La2ScPd4Sb3 in P-4m2, Ag substituting for Pd (site 2 of 3), 6.25% Ag by r²SCAN => lattice parameter along the a axis 4.468 Å, c-axis lattice parameter 11.43 Å, average nearest-neighbor distance at the 4-coordinate dopant site 2.765 Å, relative change in volume per atom 0.431 %
Co5 Rh4 in I4/mmm by PBEsol => lattice parameter along the a axis 7.654 Å, c-axis lattice parameter 3.662 Å, ρ 10.94 g/cm^3, average distance from each atom to its closest neighbor 2.482 Å, minimum atomic pair distance r_min 2.478 Å
Al5 Mo1 Nb1 Pt1 in Pmm2 by r²SCAN => lattice parameter along the a axis 3.698 Å, lattice parameter b 3.781 Å, c-axis lattice parameter 8.740 Å, ρ 7.050 g/cm^3, average distance from each atom to its closest neighbor 2.653 Å, mean interatomic distance between molybdenum and its 12 nearest neighbouring atoms 2.785 Å
orthorhombic MgSiO3 perovskite, tellurium incorporated on the magnesium sublattice, substituted fraction x = 1/8 by HSE06 => lattice parameter along the a axis 4.971 Å, lattice parameter b 6.938 Å, c-axis lattice parameter 4.897 Å, average nearest-neighbor distance at the 8-coordinate dopant site 2.451 Å, relative change in volume per atom 4.458 %
Nb1 V4 Zr1 in F-43m, molybdenum incorporated on the vanadium sublattice, substituted fraction x = 1/16 by r²SCAN => lattice parameter along the a axis 7.251 Å, average nearest-neighbor distance at the 6-coordinate dopant site 2.564 Å, relative change in volume per atom 0.816 %
TaPt2Ni in F222 by r²SCAN => lattice parameter along the a axis 5.418 Å, lattice parameter b 5.419 Å, c-axis lattice parameter 7.913 Å, ρ 18.01 g/cm^3, average distance from each atom to its closest neighbor 2.709 Å, mean interatomic distance between tantalum and its 12 nearest neighbouring atoms 2.739 Å
Cd1 Pb4 Te5, (100)-oriented film, slab thickness ca. 8 Å, Miller indices {322} referred to the underlying cubic lattice by PBEsol => lattice parameter along the a axis 4.494 Å, lattice parameter b 18.48 Å, average distance from each atom to its closest neighbor 2.918 Å, geometric thickness (center to center of the outermost atoms) 7.000 Å
NbMo3 in P4/mmm, Hf substituting for Nb, 1 in 8 by r²SCAN => lattice parameter along the a axis 4.510 Å, c-axis lattice parameter 3.189 Å, average nearest-neighbor distance at the 8-coordinate dopant site 2.790 Å, relative change in volume per atom 0.425 %
beta-Ga2Se3 in Cc, C substituting for Ga (site 2 of 2), 1 in 12 by HSE06 => lattice parameter along the a axis 6.837 Å, lattice parameter b 11.76 Å, c-axis lattice parameter 6.620 Å, relative change in volume per atom -0.502 %
Ag3 Cu4 in R3, lithium incorporated on the copper sublattice (site 1 of 2), x_Li = 12.5% by r²SCAN => lattice parameter along the a axis 7.169 Å, c-axis lattice parameter 6.674 Å, average nearest-neighbor distance at the 12-coordinate dopant site 2.726 Å, relative change in volume per atom 0.695 %
Cu1 Ge2 La1 in Cmcm by r²SCAN => lattice parameter along the a axis 4.394 Å, lattice parameter b 17.26 Å, c-axis lattice parameter 4.231 Å, ρ 7.197 g/cm^3, average distance from each atom to its closest neighbor 2.623 Å, minimum atomic pair distance r_min 2.393 Å
B3 Fe2 in P63/mmc by r²SCAN => lattice parameter along the a axis 2.749 Å, c-axis lattice parameter 11.82 Å
Ga2 La1 Y1 in P4/mmm, tin incorporated on the gallium sublattice, substituted fraction x = 1/16 by r²SCAN => lattice parameter along the a axis 3.683 Å, c-axis lattice parameter 7.349 Å, average nearest-neighbor distance at the 13-coordinate dopant site 3.394 Å, relative change in volume per atom 1.109 %
Co3 Cu1 Pt3 in R3m by r²SCAN => lattice parameter along the a axis 2.665 Å, c-axis lattice parameter 45.44 Å
Ir2 Ni1 Ru3 in P3m1 by r²SCAN => lattice parameter along the a axis 2.699 Å, c-axis lattice parameter 12.68 Å, ρ 15.49 g/cm^3, average distance from each atom to its closest neighbor 2.599 Å, minimum atomic pair distance r_min 2.555 Å
GeSi3C3Sn in P1, P substituting for C (site 6 of 6), 1 in 12 by r²SCAN => lattice parameter along the a axis 3.358 Å, lattice parameter b 6.037 Å, c-axis lattice parameter 11.83 Å, average nearest-neighbor distance at the 4-coordinate dopant site 2.296 Å, relative change in volume per atom 3.704 %
Cr1 N3 Sr2 in P-1 by r²SCAN => lattice parameter along the a axis 5.716 Å, lattice parameter b 5.952 Å, c-axis lattice parameter 6.644 Å; vs experiment: a = 5.718, b = 5.954, c = 6.659 Å (single crystal, 173 K, single-crystal X-ray diffraction, on the paper's own axes)
Pt4 S10 Ti1 in P-3m1 by r²SCAN+D3(BJ) => lattice parameter along the a axis 3.524 Å, c-axis lattice parameter 26.33 Å
As3 Ca5 in P63/mcm by r²SCAN => lattice parameter along the a axis 8.507 Å, c-axis lattice parameter 6.789 Å; vs experiment: a = 8.43, c = 6.75 Å (Mn5Si3 type, X-ray diffraction)
ordered In0.875Ga0.125As0.125Sb0.875 in Cm, tellurium incorporated on the antimony sublattice (site 1 of 7), substituted fraction x = 1/21 by r²SCAN => lattice parameter along the a axis 7.934 Å, lattice parameter b 4.573 Å, c-axis lattice parameter 29.95 Å, average nearest-neighbor distance at the 4-coordinate dopant site 2.933 Å, relative change in volume per atom 0.694 %
Ag4 In1 in I4/m by r²SCAN => lattice parameter along the a axis 6.605 Å, c-axis lattice parameter 4.158 Å
Cr3 Ge1 in Pm-3n, antimony incorporated on the germanium sublattice, substituted fraction x = 1/8 by r²SCAN => lattice parameter along the a axis 4.573 Å, average nearest-neighbor distance at the 12-coordinate dopant site 2.626 Å, relative change in volume per atom 1.777 %
SrHOCl in P63mc by r²SCAN => lattice parameter along the a axis 4.152 Å, c-axis lattice parameter 9.942 Å
Al1 Hf1 Pt1 Rh1 in I-4m2, tantalum incorporated on the hafnium sublattice, substituted fraction x = 1/8 by r²SCAN => lattice parameter along the a axis 4.113 Å, c-axis lattice parameter 7.412 Å, average nearest-neighbor distance at the 12-coordinate dopant site 2.784 Å, relative change in volume per atom -0.438 %